DFT results

At the DFT (r2SCAN) level, scheelite-type calcium selenate shows a shear modulus of 43 GPa and a Young's modulus of 111 GPa.
According to DFT (r2SCAN), scheelite thorium germanate has a depth of the self-trapped hole's level of 1.90 eV and a hole self-trapping energy of 0.66 eV.
At the DFT (r2SCAN) level, the (011) surface of Zn2BaO3 (No. 71) (remark: may be polar) shows a surface energy of 2.03 J/m².
At the RPBE level, the (010) surface of PtIrO4 (Cmmm) shows an adsorption energy of OH by RPBE of 0.78 eV, an adsorption energy of OOH by RPBE of 3.78 eV and an adsorption energy of OH less that of OOH by RPBE of -3.006 eV.
At the HSE06+D3 level, Y2GeI2 (R-3m) shows a formation energy of -1.45 eV per atom.
According to DFT (r2SCAN), the (311) surface of In2Sc6O (No. 225) has a work function of 3.47 eV.
At the r²SCAN+rVV10 level, LiZnCl3 (C2/m) shows a net magnetic moment of 0.00 μB per atom.
At the DFT (r2SCAN) level, Pd6Ca2Sb (No. 166) shows a net magnetic moment of 0.00 μB per atom.
At the hybrid DFT (HSE06) level, La2O(CN2)2 (C2/c) shows a calculated least direct gap of 4.74 eV and a calculated band gap with spin-orbit coupling of 4.52 eV.
In experiments on CuHf2Ge4 (Cmcm), the volume is 16.57 Å³/atom (diffraction). According to DFT (r2SCAN), CuHf2Ge4 (No. 63) has a volume of 16.8 Å³ per atom.
According to RPBE, the (100) surface of Nd3Pd5Sn5 (C2/m) has an adsorption energy of C by RPBE of 3.066 eV, an adsorption energy of CH3 by RPBE of 0.85 eV and an adsorption energy of C less that of CH3 by RPBE of 2.22 eV.
According to DFT (r2SCAN), the (10-1) surface of Ga7CoSi8O28 (No. 1) (remark: may be polar) has a surface energy of 1.30 J/m².
According to r²SCAN+rVV10, Ag(TeO3)Cl (P-1) has a volume of 17.5 Å³ per atom.
At the HSE06+MBD-FI (on r²SCAN+rVV10's structures) level, NbCrSe5 (No. 11) (scheme: MBD-FI, parts: layers) shows an exfoliation energy in HSE06+MBD-FI of 24.2 meV/Å².
According to r²SCAN+rVV10, SnCdAg2TeSe3 (No. 8) has a formation energy of -0.34 eV per atom.
According to r²SCAN+D4, Hf3Se2 (No. 194) has a net magnetic moment of 0.00 μB per atom.
At the the study of adsorption in HSE06 (starting from r²SCAN's structures) level, the (10-1) surface of Nb2VC2 (C2/c) shows an adsorption energy of O by HSE06 of -2.123 eV.
According to DFT (r2SCAN), LaTaO4 (lanthanum tantalate) (No. 15) has a calculated least direct gap of 4.81 eV.
According to hybrid DFT (HSE06), Ti8SrBa7O24 (No. 107) has a complexity factor of the electrons in HSE06 of 2.3, an electron mass in HSE06, in the lightest direction of 0.46 mₑ, an electron mass in HSE06, in the heaviest direction of 9.20 mₑ, a least vertical distance from the electrons' band to the next, near its edge, in HSE06 of 0.01 eV, an assured complexity factor of the electrons in HSE06 of 2.3 and an assured density-of-states mass of the electrons in HSE06 of 1.17 mₑ.
According to BEEF-vdW, on RPBE's structures, the (001) surface of ScZr4N5 (I4/m) has an adsorption energy of O by BEEF-vdW of -1.00 eV.
At the RPBE level, the (001) surface of Ag4ZnGa (Pnma) shows a work function of 4.23 eV.
At the DFT (r2SCAN) level, the (100) surface of D03 GaFe3 shows a work function of 4.19 eV.
At the r²SCAN+rVV10 level, a neutral vacancy on the Te sublattice in Pd2BiTe2 (No. 194) shows a change of the net moment by a vacancy of 0.00 μB.
At the r²SCAN+rVV10 level, ordered ZnSe0.75S0.25 (No. 160) shows a density of 5.08 g/cm³, an energy above competing phases of 9 meV/atom and a cohesive energy of 3.08 eV/atom.
At the DFT (r2SCAN) level, AlGaNiO4 (No. 74) shows a density of 5.40 g/cm³, an energy above competing phases of -11 meV/atom and a cohesive energy of 5.49 eV/atom.
According to hybrid DFT (HSE06), Mn3(PO4)2 (P21/c) has a calculated least direct gap of 5.01 eV.
At the r²SCAN+rVV10 level, RuTaSi (No. 46) shows a formation energy of -0.69 eV per atom.
At the an optimally tuned hybrid with spin-orbit coupling level, InCd2AgS4 (No. 31) shows a calculated band gap of 2.27 eV.
According to DFT (r2SCAN), BiOS (No. 139) has a volume of 18.9 Å³ per atom.
At the DFT (r2SCAN) level, CaTh3As4 (Pm-3m) shows a volume of 27.1 Å³ per atom.
According to r²SCAN+U+rVV10, CdNi2O4 (I41/amd) has a shear modulus of 40 GPa and a Young's modulus of 110 GPa.
According to hybrid DFT (HSE06), Ruddlesden–Popper Sn2Ba3O7 has a least vertical distance from the electrons' band to the next, near its edge, in HSE06, up to 5 eV of 1.83 eV.